Calculations on LiZr5Ga3 (P6_3/mcm) with r2SCAN yield a ΔEf of -0.48 eV per atom.

Calculations on RbCrH4 (C2/m) with r2SCAN+rVV10 yield a largest atom-resolved magnetic moment of 2.06 Bohr magnetons, a volume magnetization μ0M of 0.00 T and a ferromagnetic stabilization energy relative to the lowest competing magnetic order of -227.5 meV per magnetic atom.

Calculations on InTeF7 (P2_1) with an optimally tuned hybrid with spin-orbit coupling yield a theoretical bandgap of 7.58 eV.

With PBE, we obtain for Y3AuI3 (P21/m) a ΔEf of -1.05 eV per atom.

With r2SCAN, we obtain for Ho2NiAl3 (R-3m) an average volume per atom of 18.4 Å^3/atom.

Calculations on Sc3Zr5Co4Si8 (Pmm2) with r2SCAN (remark: the magnetic order is undecided) yield a total magnetic moment per atom of 0.09 μ_B/atom.

With r2SCAN+U, we obtain for Mn2FeReO6 (P1) a largest atom-resolved magnetic moment of 4.07 Bohr magnetons, a volume magnetization μ0M of 0.00 T and a ferromagnetic stabilization energy relative to the lowest competing magnetic order of -34 meV per magnetic atom. Experimentally, Mn2FeReO6 (P21/c) has an ordered moment of 4.86 μB (for Fe, 1.5 K, neutron powder diffraction) and a saturation moment per atom of 0.5 μB (magnetisation).

Calculations on NaBeWN3 (Cmcm) with PBE yield a total magnetic moment per atom of 0.00 μ_B/atom.

With r2SCAN, we obtain for Sc2Rh3Ge5 (Cmc2_1) a total magnetic moment per atom of 0.00 μ_B/atom.

With r2SCAN, we obtain for Heusler Ni2MnSn (Fm-3m) a ρ of 8.86 g/cm3, a formation energy ΔEcp relative to the most competing phases of 10 meV/atom, a cohesive energy per atom of 4.19 eV per atom and a N(EF) of 0.50 per eV per atom.

With PBEsol+DMFT at 600 K with J = 0.5 eV, we obtain for LaNiO3 (Pm-3m) (j: 0.5, double counting: following, kelvin: 600) a smaller of the magnetic-ion shares of the valence and conduction band edge states in DMFT, taken as 0 when no gap exists or a wide band sets it of 0.0 %.

With r2SCAN+rVV10, we obtain for Cs2BeSiO4 (Imm2) a total magnetic moment per atom of 0.00 μ_B/atom.